{"compound": "AlPO4 (aluminium orthophosphate)", "space_group": "I-43d", "method": "HSE06, on the structure from r2SCAN+rVV10, of the electrons alone, at long wavelengths", "refractive index n (HSE06)": 1.450, "birefringence at the HSE06 level": 0.000, "experiment": "AlPO4 (berlinite): refractive index = 1.529 (at 589 nm, single tabulated index)"}
{"compound": "inverse perovskite barium lithium fluoride", "method": "HSE06, on the structure from r2SCAN+rVV10, of the electrons alone, at long wavelengths", "refractive index n (HSE06)": 1.567, "birefringence at the HSE06 level": 0.000, "experiment": "refractive index = 1.5 (at 589 nm)"}
{"compound": "LiTlMoO4", "space_group": "R3", "method": "HSE06, on the structure from r2SCAN, of the electrons alone", "refractive index n (HSE06)": 1.768, "birefringence at the HSE06 level": 0.028}
{"compound": "KScTe2", "space_group": "R-3m", "method": "HSE06, on the structure from r2SCAN, of the electrons alone, at long wavelengths", "refractive index n (HSE06)": 2.541, "birefringence at the HSE06 level": 0.491}
{"compound": "Pb(HCO2)2", "space_group": "Imm2", "method": "HSE06, on the structure from r2SCAN, of the electrons alone, at long wavelengths", "refractive index n (HSE06)": 1.758, "birefringence at the HSE06 level": 0.307}
{"compound": "NaLiF2", "space_group": "P-4m2", "method": "HSE06, on the structure from r2SCAN+rVV10, of the electrons alone, at long wavelengths", "refractive index n (HSE06)": 1.305, "birefringence at the HSE06 level": 0.000}
{"compound": "NaAuSe", "space_group": "Cmme", "method": "HSE06, on the structure from r2SCAN+rVV10, of the electrons alone, at long wavelengths", "refractive index n (HSE06)": 2.253, "birefringence at the HSE06 level": 0.666}
{"compound": "KScS2", "space_group": "R-3m", "method": "HSE06, on the structure from r2SCAN, of the electrons alone, at long wavelengths", "refractive index n (HSE06)": 2.188, "birefringence at the HSE06 level": 0.303}
{"compound": "K2NaAlF6", "space_group": "Fm-3m", "method": "HSE06, on the structure from r2SCAN+rVV10, of the electrons alone, at long wavelengths", "refractive index n (HSE06)": 1.387, "birefringence at the HSE06 level": 0.000, "experiment": "refractive index = 1.376 (elpasolite, at 589 nm)"}
{"compound": "Li2MgGeO4 (lithium magnesium germanate)", "space_group": "P2/c", "method": "HSE06, on the structure from r2SCAN, of the electrons alone, at long wavelengths", "refractive index n (HSE06)": 1.793, "birefringence at the HSE06 level": 0.048}
{"compound": "LuInF6", "space_group": "R-3", "method": "HSE06, on the structure from r2SCAN, of the electrons alone, at long wavelengths", "refractive index n (HSE06)": 1.399, "birefringence at the HSE06 level": 0.004}
{"compound": "alpha-cristobalite silicon(IV) oxide", "space_group": "P41212", "method": "HSE06, on the structure from r2SCAN+rVV10, of the electrons alone, at long wavelengths", "refractive index n (HSE06)": 1.498, "birefringence at the HSE06 level": 0.006, "experiment": "refractive index = 1.48 (low (α) cristobalite, at 589 nm, mean index), size of the birefringence = 0.003 (α-cristobalite, single crystal, average value for the natural mineral)"}
{"compound": "SiB2O5", "space_group": "R32", "method": "HSE06, on the structure from r2SCAN+rVV10, of the electrons alone, at long wavelengths", "refractive index n (HSE06)": 1.420, "birefringence at the HSE06 level": 0.079}
{"compound": "CaLuO(BO3)", "space_group": "P21/m", "method": "HSE06, on the structure from r2SCAN, of the electrons alone, at long wavelengths", "refractive index n (HSE06)": 1.741, "birefringence at the HSE06 level": 0.063}
{"compound": "double perovskite Ba2YSbO6", "space_group": "Fm-3m", "method": "HSE06, on the structure from r2SCAN+rVV10, of the electrons alone", "refractive index n (HSE06)": 1.950, "birefringence at the HSE06 level": 0.000}
{"compound": "SnP2S6", "space_group": "R3", "method": "HSE06, on the structure from r2SCAN+rVV10, of the electrons alone, at long wavelengths", "refractive index n (HSE06)": 2.410, "birefringence at the HSE06 level": 0.433}
{"compound": "Na2CdF4", "space_group": "I-42d", "method": "HSE06, on the structure from r2SCAN, of the electrons alone, at long wavelengths", "refractive index n (HSE06)": 1.472, "birefringence at the HSE06 level": 0.022}
{"compound": "Na2WO4", "space_group": "C2/c", "method": "HSE06, on the structure from r2SCAN, of the electrons alone, at long wavelengths", "refractive index n (HSE06)": 1.763, "birefringence at the HSE06 level": 0.111, "experiment": "Na2WO4 (Fd-3m): refractive index = 1.679 (powder, at 589 nm, grain immersion)"}
{"compound": "xenotime-type lutetium orthoarsenate", "method": "HSE06, on the structure from r2SCAN, of the electrons alone, at long wavelengths", "refractive index n (HSE06)": 1.807, "birefringence at the HSE06 level": 0.114}
{"compound": "Sr4SnO6", "space_group": "R-3c", "method": "HSE06, on the structure from r2SCAN, of the electrons alone, at long wavelengths", "refractive index n (HSE06)": 1.865, "birefringence at the HSE06 level": 0.035}
{"compound": "K2Na(BF4)3", "space_group": "P212121", "method": "HSE06, on the structure from r2SCAN+rVV10, of the electrons alone, at long wavelengths", "refractive index n (HSE06)": 1.286, "birefringence at the HSE06 level": 0.001}
{"compound": "Rb2HfO3", "space_group": "Cmcm", "method": "HSE06, on the structure from r2SCAN, of the electrons alone, at long wavelengths", "refractive index n (HSE06)": 1.693, "birefringence at the HSE06 level": 0.068}
{"compound": "VO2F (vanadium dioxide fluoride)", "space_group": "Cc", "method": "HSE06, on the structure from r2SCAN, of the electrons alone, at long wavelengths", "refractive index n (HSE06)": 2.084, "birefringence at the HSE06 level": 0.422}
{"compound": "Na3PO4", "space_group": "Pnma", "method": "HSE06, on the structure from r2SCAN, of the electrons alone, at long wavelengths", "refractive index n (HSE06)": 1.481, "birefringence at the HSE06 level": 0.005, "experiment": "Na3PO4 (P-421c): refractive index = 1.508 (at 589 nm, greatest principal value)"}
{"compound": "NaScTi2O6", "space_group": "Pc", "method": "HSE06, on the structure from r2SCAN, of the electrons alone, at long wavelengths", "refractive index n (HSE06)": 2.257, "birefringence at the HSE06 level": 0.074}
{"compound": "K2Mg(TeO3)2", "space_group": "R-3m", "method": "HSE06, on the structure from r2SCANh, of the electrons alone, at long wavelengths", "refractive index n (HSE06)": 1.734, "birefringence at the HSE06 level": 0.189}
{"compound": "CsPH2", "space_group": "Amm2", "method": "HSE06, on the structure from r2SCAN+rVV10, of the electrons alone, at long wavelengths", "refractive index n (HSE06)": 1.897, "birefringence at the HSE06 level": 0.086}
{"compound": "KNO", "space_group": "P-1", "method": "HSE06, on the structure from r2SCAN, of the electrons alone, at long wavelengths", "refractive index n (HSE06)": 1.565, "birefringence at the HSE06 level": 0.286}
{"compound": "Mg3SbN", "space_group": "Pm-3m", "method": "HSE06, on the structure from r2SCAN, of the electrons alone", "refractive index n (HSE06)": 3.192, "birefringence at the HSE06 level": 0.000}
{"compound": "La2GeF2", "space_group": "P-3m1", "method": "HSE06, on the structure from r2SCAN, of the electrons alone, at long wavelengths", "refractive index n (HSE06)": 3.007, "birefringence at the HSE06 level": 1.016}
{"compound": "CdSnSiS4", "space_group": "I-4", "method": "HSE06, on the structure from r2SCAN+rVV10, of the electrons alone, at long wavelengths", "refractive index n (HSE06)": 2.764, "birefringence at the HSE06 level": 0.064}
{"compound": "SrRe2O8 (strontium perrhenate)", "space_group": "P21/c", "method": "HSE06, on the structure from r2SCAN, of the electrons alone, at long wavelengths", "refractive index n (HSE06)": 1.597, "birefringence at the HSE06 level": 0.015}